Computed values

Q: What does PBEsol give for MgSiCSe [R3m, #160] (same cell size and shape as MgGeCSe) (remark: doubtful: the gap is so narrow that the bands may be crossed or inverted)?
A: The calculated minimum direct band gap is 0.036 eV.

Q: What does PET-MAD-S 1.6 (machine-learned potential) give for Y2Sc3N5 [C2/m, #12] (+1.5% isotropic strain within the (001) plane)?
A: The E_strain is 6.741 meV per atom and the mean in-plane stress σ_∥ (positive = tensile) is 5.493 GPa.

Q: What does r2SCAN give for a two-dimensional structure of PbCl2 (same cell size and shape as PbBr2)?
A: The electron effective mass is 0.47 mₑ.

Q: What does PBE give for FeRu [P4/mmm, #123] (uniaxially strained by +1% along [100]) (remark: doubtful)?
A: The electronic density of states near the Fermi level (within about 0.2 eV) is 1.423 states/eV per atom, the ⟨v_F⟩ is 4.260 10⁵ m/s, the E_strain is 1.524 meV per atom and the σ (uniaxial, tension positive) is 3.680 GPa.

Task: estimate the HSE06@PBE result for Mg2GeHfO6 [Cc].
Answer: calculated energy band gap 4.97 eV

Q: What does CHGNet 0.3.0 (machine-learned potential) give for WC-type MoP (-0.75% isotropic strain within the (0001) plane) (remark: without LO-TO splitting)?
A: The ω_max(Γ) is 271 1/cm.
Measurements on unstrained MoP (P-6m2) find a highest zone-centre phonon of 409 cm⁻¹ (single crystal, Raman at room temperature).

Task: estimate the LDA result for MgSbF5 [P2_1/c, #14] (+1.6% biaxial strain parallel to (010), zero out-of-plane strain).
Answer: electron effective mass 0.88 mₑ

Task: estimate the RPBE result for LaBiTi2O6 [R32, #155].
Answer: calculated energy band gap 0.00 eV

Q: What does PBEsol give for AlGa2N3 [Cc, #9]?
A: The a-axis length is 5.458 angstrom, the unit-cell parameter b is 9.452 angstrom, the cell parameter along the c axis is 5.459 angstrom, the crystal density is 5.215 g cm⁻³, the nearest-neighbor distance averaged over all atoms is 1.909 angstrom and the angle between the a and c axes of the conventional cell is 109.5 deg.

Q: What does r2SCAN give for TiIrSi2 [P2_1/m, #11] (-1% isotropic strain within the (001) plane)?
A: The cell volume per atom is 14.1 Å³ per atom.

Q: What does PBE give for LaBiRu2O6 [R3, #146]?
A: The enthalpy of formation is -1.53 eV atom⁻¹.

Q: What does PBEsol give for GeSi2O6 [C2, #5] (+3% isotropic strain within the (001) plane)?
A: The a-axis length is 8.917 angstrom, the unit-cell parameter b is 5.069 angstrom, the cell parameter along the c axis is 5.460 angstrom, the crystal density is 3.025 g cm⁻³, the nearest-neighbor distance averaged over all atoms is 1.650 angstrom and the shortest bond length from O to its first coordination sphere is 1.633 angstrom.

Q: What does SevenNet-0 (machine-learned potential) give for MnAg [Pm-3m, #221] (remark: not the ground state)?
A: The enthalpy of formation is 0.24 eV atom⁻¹.

Q: What does EAM (force field) give for fcc Ta?
A: The cell volume per atom is 17.7 Å³ per atom.
Measurements on Ta (P-421m) find a volume of 18.34 Å³/atom (diffraction).

Q: What does PBE give for TiPdSi2 [P2_1/m, #11] (+0.8% isotropic strain within the (100) plane)?
A: The maximum first-shell bond length around titanium is 2.783 angstrom and the ε_⊥ (normal to the (100) plane) is -0.843 %.

Task: estimate the PBE result for GeSi3O8 [C2/m, #12] (-1% isotropic strain within the (100) plane).
Answer: hole conductivity effective mass (directional harmonic mean) 1.298 mₑ